Computed values

Crystal & Symmetry & System & Method & Remark & Result & experiment \\
\hline
CdHgMgSeTe$_{2}$ & P1 & - & r²SCAN & - & V/N 32.4 Å³/atom & - \\
C$_{6}$Ta$_{3}$TiV$_{2}$ & P3m1 & - & PBEsol & - & lowest optical phonon frequency at Γ (imaginary shown as negative) 90.56 cm^-1 & - \\
Li2PbS3 & Imm2 & - & r²SCAN & - & V/N 22.9 Å³/atom & - \\
PdPt$_{3}$S$_{4}$ & C2/m & - & HSE06 & - & lowest optical phonon frequency at Γ (imaginary shown as negative) -195.1 cm^-1 & - \\
K2SeS & P63mc & +1.5% biaxial strain in the (0001) plane & LDA & - & V/N 29.2 Å³/atom & - \\
InGa3AlAs2Sb3 & Cm & at 1.5 GPa & CAM-B3LYP & - & calculated energy gap 3.58 eV & - \\
HfPdSi & P$\bar{6}$2m & - & PET-OMAD-S (machine-learned potential) & - & V/N 15.9 Å³/atom & HfPdSi (Pnma): volume 16.05 Å³/atom (diffraction) \\
K2LiAlH6 & Fm-3m & +1.6% biaxial strain in the (001) plane & r2SCAN+D3(BJ)-ATM & - & calculated energy gap 3.08 eV & - \\
As$_{3}$SSc$_{3}$Y & Amm2 & - & HSE06 & - & V/N 20.7 Å³/atom & - \\
As$_{2}$BrCa$_{4}$I & R$\bar{3}$m & - & r2SCAN0 & - & calculated lowest direct band-gap energy E$_{dir}$ 3.351 eV & - \\
Al$_{2}$In$_{2}$ScZr$_{3}$ & I4mm & - & TPSS & doubtful: it includes the strain energy of another functional's geometry & formation energy referenced to the P4/mmm phases of Zr$_{2}$InAl and Sc$_{2}$InAl 9.406 meV/atom & - \\
Cs2SrCdBr6 & Fm-3m & - & Hartree-Fock & - & calculated energy gap 11.33 eV & - \\
Mn2OsC6As6 & P-31m & - & HSE06 & - & V/N 22.7 Å³/atom & - \\
AsIn$_{2}$O$_{8}$W & Cmmm & in the WIn$_{2}$SbO$_{8}$ lattice & MS1 & - & DOS near E$_{F}$ (about ±0.4 eV) 0.102 states/eV per atom & - \\
Hf8CoRhZn2 & I4/mmm & - & MACE-MPA-0 (machine-learned potential) & - & heat of formation -0.31 eV/atom & - \\
O$_{6}$PbSW & P3 & - & SevenNet-0 (machine-learned potential) & - & V/N 15.6 Å³/atom & - \\
2H-AlCuO$_{2}$ & - & biaxially strained by -2.4% in the (11$\bar{2}$0) plane & M11-L & - & calculated energy gap 2.47 eV & - \\
Ir$_{2}$Ti & Cmmm & - & PET-OMat-S (machine-learned potential) & - & G$_{VRH}$ 125.3 GPa; polycrystalline Young's modulus (Hill) 323.1 GPa; Poisson's ratio (Voigt–Reuss–Hill average) 0.289; v$_{L}$ (polycrystal) 5.105 km/s; transverse elastic wave velocity in the polycrystal 2.781 km/s; θ$_{D}$ from elastic constants 376.4 K & - \\
Ga$_{4}$HfPt$_{2}$Zr & Amm2 & at a pressure of 4 GPa & MACE-MPA-0 (machine-learned potential) & - & V/N 16.5 Å³/atom & - \\
Cd$_{4}$HgSTe$_{4}$ & R3m & - & PBEsol & - & heat of formation -0.35 eV/atom & - \\
AgNiPtW & I$\bar{4}$m2 & - & LDA & - & V/N 13.9 Å³/atom & - \\
Ag$_{10}$InSn & C2/m & - & r²SCAN & - & V/N 18.1 Å³/atom & - \\
Al$_{2}$As$_{3}$In & Imm2 & - & GFN1-xTB (tight binding) & - & V/N 22.8 Å³/atom & - \\
Ag$_{2}$BaCaCd$_{2}$ & P$\bar{3}$m1 & - & r²SCAN & - & calculated energy gap 0.00 eV & - \\